We ran HSEsol on Cd2MnTe3 (I-4m2) and found that its calculated direct gap E_g^dir is 2.08 eV, its calculated SOC-corrected band gap is 1.88 eV, its density is 5.55 g/cm³ and its energy above the convex hull of competing phases is 3 meV/atom.
When SrNb2O6 (C2/c) is calculated with r²SCAN, the calculated E_gap is 3.52 eV. As measured, SrNb2O6 (P21/c) has a band gap of 4.18 eV (powder, UV-vis diffuse reflectance absorption edge).
When SrCaMgP2(130) (Cmc21) is calculated with r²SCAN+rVV10, the surface energy is 0.93 J/m².
When ZnPo (F-43m) is calculated with HSE, the calculated E_gap is 0.54 eV.
When Mo13O33 (P1) is calculated with r²SCAN+U, the cell volume per atom is 13.4 Å³ per atom.
When Fe38O39 (P-1) is calculated with r²SCAN+U, the E_f is -1.44 eV per atom.
We ran r²SCAN+rVV10 on BaBiF5 (P21/c) and found that its modulus of rigidity (G) is 24 GPa and its modulus of elasticity is 61 GPa.
When Tl2Ag2ThSe4 (C2/m) is calculated with HSE, the calculated direct gap E_g^dir is 1.63 eV.